First-principles data

LuScIn4S8 in C2/m, -3% biaxial strain in the (010) plane; GGA-PBEsol; density of states within about 0.4 eV of the Fermi level 0.374 states/eV per atom; energy relative to the unstrained cell 8.867 meV/atom; mean in-plane stress, positive in tension -1.772 GPa
GeSi2 in I41/amd; SOGGA11; volume 20.7 Å³/atom
Na2GeN2 in I4/mmm; r²SCAN; mean electron mass 0.32 m_e
NiPtGe in F-43m, using the PdPtGe cell parameters; GGA-PBEsol; density of states within about 0.2 eV of the Fermi level 0.637 states/eV per atom; mean Fermi velocity 4.743 10⁵ m/s; largest spin moment on one atom 0.000 μB
K2TlInBr4 in P2/m; r²SCAN; volume 36.7 Å³/atom
MoO3 in P-421m; GGA-PBEsol; volume 14.0 Å³/atom; vs experimental value: MoO3 (Pnma): volume = 12.69 Å³/atom (diffraction)
KPbSb in P63mc; MGGAC; calculated smallest direct gap 0.948 eV
In2AlN3 in I-4m2, (001) in-plane biaxial strain of +1.5%; PET-OMat-S (machine-learned potential); volume 14.2 Å³/atom
AgInGeO4 in I-4; GGA-PBEsol; energy of formation -1.22 eV/atom
graphite (C) in P63/mmc, +1% axial strain in the [1-100] direction; GFN1-xTB (tight binding); volume 8.6 Å³/atom; vs experimental value: unstrained C (P63/mmc): volume = 8.82 Å³/atom (diffraction)
BaCN2 in R-3m, (0001) in-plane biaxial strain of +0.5%; SCAN+rVV10; energy relative to the unstrained cell 0.099 meV/atom; mean in-plane stress, positive in tension 0.355 GPa
LiCaCoH6 in F-43m; MACE-MPA-0 (machine-learned potential); bulk modulus 51 GPa
ZnAl2GeN4 in Pm, using the ZnAl2SnN4 cell parameters; LDA; calculated band gap 1.25 eV
InTe in P-6m2; PBEsol+D3; calculated smallest direct gap 0.237 eV; vs experimental value: InTe (tetragonal TlSe-type, I4/mcm): band gap = 0.4 eV (77 K, scanning tunnelling spectroscopy)
Ba2BiSbO6 in C2/m; HSE; mean distance from Ba to its 5 nearest neighbours 2.811 Å
MgCdSSe in P3m1, (0001) in-plane biaxial strain of +2%; TASK; calculated band gap 2.85 eV
Al2O3 in P63/mmc; GGA-PBEsol; volume 9.1 Å³/atom; vs experimental value: Al2O3 (R-3c): volume = 8.50 Å³/atom (diffraction)
ZrS in P4/nmm, -1.6% biaxial strain in the (110) plane; rSCAN; volume 17.4 Å³/atom; vs experimental value: unstrained ZrS (P4/nmm): volume = 19.88 Å³/atom (diffraction)
Cu2ZnGeTe2Se2 in P1; r²SCAN; volume 24.4 Å³/atom
ordered ZrIn0.5Al0.5 in I-4m2; r²SCAN; resistivity from phonons at 300 K (in the basal plane) 48.06 μΩ cm; resistivity from phonons at 300 K (along c) 29.51 μΩ cm; electron-phonon coupling constant λ 0.248; electrons' mean free path at 300 K 7.897 nm
Ba2CaCdC4O12 in Pm; RS-DDH; calculated band gap 7.20 eV
RbBrF2 in R-3m, (0001) in-plane biaxial strain of -2.25%; r²SCAN; static permittivity 5.0
MgY2F8 in C2/m; r²SCAN; static permittivity 8.3
Li2MgZnSb2 in P-4m2; BLYP; hole mass (harmonic mean over directions) 0.144 m_e; shear modulus (Hill average) 25.21 GPa; Young's modulus (Hill average) 61.37 GPa; elastic constant C11 71.90 GPa; elastic constant C12 14.37 GPa
BaIrSiO6 in P312; GGA-PBEsol (remark: doubtful); volume 13.7 Å³/atom
Sc3Al3PNO6 in Cm; r2SCAN+D3(BJ)-ATM; mean electronic relative permittivity 5.185; long-wavelength refractive index (mean over directions) 2.277
wurtzite BeSe in P63mc; PET-OMat-S (machine-learned potential); volume 17.4 Å³/atom
Ge3SeTe2 in P3m1, +1.2% biaxial strain in the (0001) plane; HSE; lowest optical phonon at the zone centre (negative if imaginary) 52.48 cm⁻¹
CsSnF2Br in Cm, +1.5% axial strain in the [010] direction; DD-PBE0; calculated band gap 5.13 eV
Cu2InGaS4 in I-4, -1.5% axial strain in the [110] direction; LDA; volume 18.9 Å³/atom
BaMn2As2O in P4/mmm; WC; density of states within about 0.4 eV of the Fermi level 0.537 states/eV per atom; spin polarisation near the Fermi level -28.76 %; largest spin moment on one atom 3.266 μB
orthorhombic CsPbBr3 in Pnma, +2.4% axial strain in the [100] direction; HLE16 (remark: doubtful); mean electronic relative permittivity 2.973; long-wavelength refractive index (mean over directions) 1.724